tetragonal LaRhAuGe2 [P4/nmm]
functional: r²SCAN
mean Bader effective charge Q_B of La: 1.62 e
mean Bader effective charge Q_B of Rh: -0.92 e
mean Bader effective charge Q_B of Au: -0.69 e
mean Bader effective charge Q_B of Ge: -0.01 e

rhombohedral Na2TlPuBr6 [R3]
functional: r2SCAN+rVV10
volume: 33.0 Å³ per atom

tetragonal Pr2Pd2In [P4/mbm]
functional: r²SCAN
hyperbolic window width: 0.00 eV
absorptive part ε_2 of the interband dielectric function averaged from 800 to 2500 nm: 40

tetragonal Rh2AuBe3 [P4/mmm]
functional: r²SCAN
electric field gradient (EFG) V_zz at rhodium nuclei: 1.89 ×10²¹ V/m²
Rh-site field-gradient asymmetry parameter: 0.00

La3AgSiSe7 [P63]
functional: r²SCAN
dE_g/dP: -21.1 meV/GPa
theoretical slope of E_g versus the natural logarithm of volume: 1.19 eV
theoretical logarithmic volume derivative of the minimum direct bandgap: 0.77 eV
bulk modulus −V(∂P/∂V): 56.3 GPa

monoclinic Cd2Cl3F [C2/m]
functional: r2SCAN+rVV10
electric field gradient (EFG) V_zz at fluorine nuclei: -5.86 ×10²¹ V/m²
F-site field-gradient asymmetry parameter: 0.19

monoclinic C10H10Br4 [P21/c]
functional: HSE06
theoretical minimum direct energy gap: 3.92 eV
theoretical band gap with SOC: 3.78 eV

SrIr6Si4 [P-6m2]
functional: r²SCAN
electric field gradient (EFG) V_zz at strontium nuclei: -4.48 ×10²¹ V/m²
Sr-site field-gradient asymmetry parameter: 0.00
Sr NQCC (absolute value): 33.0 MHz
Sr NQR frequency ν_NQR (highest line): 5.50 MHz

Pb3Cu3(PO4)4 [C2/c]
functional: r²SCAN
nearest-neighbour P–O distance: 1.52 Å
nearest-neighbour Cu–O distance: 1.91 Å
nearest-neighbour Pb–O distance: 2.35 Å

triclinic PbC12N4H10Br2 [P-1]
functional: r2SCAN+rVV10 shifted to the HSE06 gap
theoretical absorption threshold measured from the band-gap energy: 0.16 eV
direct absorption onset at α = 10 μm⁻¹: 3.57 eV
direct-transition absorption coefficient α(589 nm): 0.00 per μm
theoretical maximum power conversion efficiency of a 0.5 μm thick solar cell from direct absorption: 7.0 %

monoclinic Sr3ZnCoO6 [C2/c]
functional: r2SCAN+U
formation energy per atom: -2.34 eV per atom

tetragonal Ba2Zn4Ga3Ge [P-4m2]
functional: r²SCAN
nearest-neighbour Zn–Ga distance: 2.63 Å
nearest-neighbour Zn–Ge distance: 2.65 Å
nearest-neighbour Ba–Zn distance: 3.43 Å

tetragonal BaSr4Au2O8 [I4/mmm]
functional: r²SCAN
electric field gradient (EFG) V_zz at barium nuclei: -4.44 ×10²¹ V/m²
Ba-site field-gradient asymmetry parameter: 0.00
Ba NQCC (absolute value): 25.4 MHz
Ba NQR frequency ν_NQR (highest line): 12.7 MHz
electric field gradient (EFG) V_zz at strontium nuclei: 6.75 ×10²¹ V/m²
Sr-site field-gradient asymmetry parameter: 0.03

hexagonal YPd3Zn2 [P6/mmm]
functional: r²SCAN
number of electrons in occupied 4d states per Y atom: 1.9
Y 4d-band center vs. E_F (occupied states): -2.68 eV
number of electrons in occupied 4d states per Pd atom: 9.5
Pd 4d-band center vs. E_F (occupied states): -3.23 eV
number of electrons in occupied 3d states per Zn atom: 10
Zn 3d-band center vs. E_F (occupied states): -7.44 eV

rhombohedral La2RhZn16 [R3m]
functional: r²SCAN
reflectance at 450 nm: 62 %
reflectance at 550 nm: 64 %
reflectance at 633 nm: 63 %
reflectance at 650 nm: 63 %

tetragonal Ce2SnH2 [I4/mmm]
functional: r²SCAN
magnitude of the Ce spin magnetic moment with spin-orbit coupling: 0.90 Bohr magnetons

tetragonal W2Cr [I4/mmm]
functional: r²SCAN
density of states at the Fermi energy including spin-orbit interaction: 0.45 per eV per atom
SOC-corrected cohesive energy: 6.08 eV per atom

hexagonal Ca2PdAuP2 [P-6m2]
functional: r²SCAN
volume: 20.4 Å³ per atom

tetragonal NdIr2Ge2 [P4/nmm]
functional: r²SCAN
density of states at the Fermi energy including spin-orbit interaction: 0.49 per eV per atom

orthorhombic Na2HgOCl2 [Cmcm]
functional: HSE06
theoretical minimum direct energy gap: 4.65 eV
theoretical band gap with SOC: 4.46 eV
theoretical E_g^dir (with SOC): 4.61 eV

tetragonal SrLa2InO [P4/mmm]
functional: r2SCAN+rVV10
real part of the dielectric constant at a wavelength of 633 nm: -4.6
imaginary part of the relative permittivity at 633 nm: 16

Co2Zn11 [I-43m]
functional: r²SCAN
remark: metallic, and in good metals electrons carry most of the heat
bulk-to-shear modulus ratio: 2.07
longitudinal wave velocity: 4.83 km s⁻¹
S-wave velocity V_S: 2.62 km s⁻¹
average speed of sound: 2.92 km s⁻¹
Debye temperature (Θ_D): 367 K
amorphous limit of the lattice thermal conductivity: 1.0 W/mK

orthorhombic SrIrPtAl5 [Imm2]
functional: r²SCAN
lightness (L*): 78
CIELAB red-green coordinate a*: 7
b*: 5
CIELAB chroma: 9

tetragonal Ba2In2O5 [P4/mmm]
functional: r2SCAN + spin-orbit coupling
r2SCAN band gap with spin-orbit coupling: 0.72 eV
experiment: Ba2In2O5 (Ima2): optical gap 2.94 eV (at an unstated temperature, by diffuse reflectance spectroscopy, on a polycrystal)

hexagonal SrCa4(PO4)3F [P63]
functional: r²SCAN
formation energy per atom: -3.25 eV per atom

monoclinic La3Ni2Ga3 [C2/m]
functional: r²SCAN
lightness (L*): 79
CIELAB red-green coordinate a*: 1
b*: 0.00
CIELAB chroma: 1

La2Pt4CuAl3 [P-4m2]
functional: r²SCAN
remark: elastically unstable
mass density: 10.4 g/cm³

orthorhombic MgGa2Al [Pnma]
functional: r²SCAN
mean Bader effective charge Q_B of Mg: 1.55 e
mean Bader effective charge Q_B of Ga: -1.07 e
mean Bader effective charge Q_B of Al: 0.59 e

Ba3Ge2As4 [C2/c]
functional: r2SCAN+rVV10
average Bader volume per Ba atom: 29.1 Å³
average Bader volume per Ge atom: 21.0 Å³
average Bader volume per As atom: 37.5 Å³

trigonal YMg3Zn8 [P3m1]
functional: r²SCAN
ω_p: 4.21 eV
Fermi-surface rms average of v_F: 6.19 ×10⁵ m/s
bulk resistivity × electron mean free path: 18.3 ×10⁻¹⁶ Ω m²
minimum plasma energy ħω_p: 3.84 eV
Drude plasma energy (maximum over directions): 4.39 eV
resistivity–mean free path product along the best axis: 17.2 ×10⁻¹⁶ Ω m²

triclinic PdGe13Si17P [P1]
functional: r²SCAN
nearest-neighbour Si–P distance: 2.29 Å
nearest-neighbour Pd–Si distance: 2.32 Å
closest Si–Si contact distance: 2.34 Å
nearest-neighbour Ge–P distance: 2.35 Å
nearest-neighbour Ge–Si distance: 2.38 Å

monoclinic ZnN2H4Te [P21]
functional: r2SCAN+rVV10
mean Bader effective charge Q_B of Zn: 0.72 e
mean Bader effective charge Q_B of N: -0.79 e
mean Bader effective charge Q_B of H: 0.40 e
mean Bader effective charge Q_B of Te: -0.74 e